First-principles data

Measurements on AgCd2GaS4 (Pmn21) find a band gap of 2.15 eV (300 K). When AgCd2GaS4 [I-42m] is calculated with DD-r2SCANH with spin-orbit coupling, the calculated band gap E_g is 2.53 eV.

When the (114) facet of tetragonal Be3Ru [I4/mmm] is calculated with DFT (r2SCAN), the workfunction is 4.44 eV.

When orthorhombic CuNbO32Sr23Zr3 [Amm2] (no spin) is calculated with DFT (r2SCAN), the formation enthalpy is -3.05 eV atom⁻¹.

When cubic GaMg3 [Pm-3m] (elements: metals) is calculated with DFT (r2SCAN), the minimum anti-site pair energy is 0.46 eV.

When the (010) facet of triclinic Sc2Si2O7 (scandium pyrosilicate) [P-1] is calculated with DFT (r2SCAN) (remark: with the H2O split), the E_ads(H2O) on a metal or metalloid ion is -1.33 eV and the cation-site adsorption energy of H2O relative to that of NH3 is -0.07 eV.

We ran DFT (r2SCAN) on the (100) facet of monoclinic Ba2Bi2O5 [P2_1/c] (against: water) and found that its depth of the valence band maximum below the vacuum level in semilocal DFT is 4.89 eV and its semilocal EA is 2.57 eV.

When tetragonal CaCu2Si2 [I4/mmm] is calculated with r2SCAN+rVV10, the volumetric mass density is 4.66 g/cc, the E_coh per atom is 4.46 eV atom⁻¹ and the DOS at the Fermi level is 0.289 per eV per atom.

When cubic Al2Gd3Pd6 [Im-3m] is calculated with DFT (r2SCAN) (remark: another defect is cheaper), the minimum anti-site pair energy is 1.20 eV.

We ran DFT (r2SCAN) on orthorhombic La3Mg3Y2 [Immm] and found that its atomic volume is 31.8 Å3/atom.

We ran DFT (r2SCAN) on tetragonal Cs2O9V4 [I-42d] and found that its volumetric mass density is 4.08 g/cc, its energy relative to competing phases is -15 meV atom⁻¹ and its E_coh per atom is 5.65 eV atom⁻¹.

We ran r2SCAN+rVV10 on tetragonal GaInMgTe4 [I-4] and found that its net magnetization is 0.00 μB per atom.

We ran DFT (r2SCAN) on the (2-1-12) facet of trigonal NO2Zr6 [P-31m] and found that its surface formation energy is 1.88 J/m2.